Computed values

formula; space group; case; observed; method; average volume per atom [A^3/atom]
Pb2 S1 Se1; P4/nmm, #129; -; -; rev-vdW-DF2; 28
GeSi2O6; C222; +1.2% biaxial strain in the (100) plane; -; DFT (PBEsol); 15
ScVMo2; P2/m; -; -; DFT (PBEsol); 16
cubic perovskite lead metastannate; -; -; PbSnO3 (Fd-3m): volume 15.39 Å³/atom (diffraction); CHGNet 0.3.0 (machine-learned potential); 14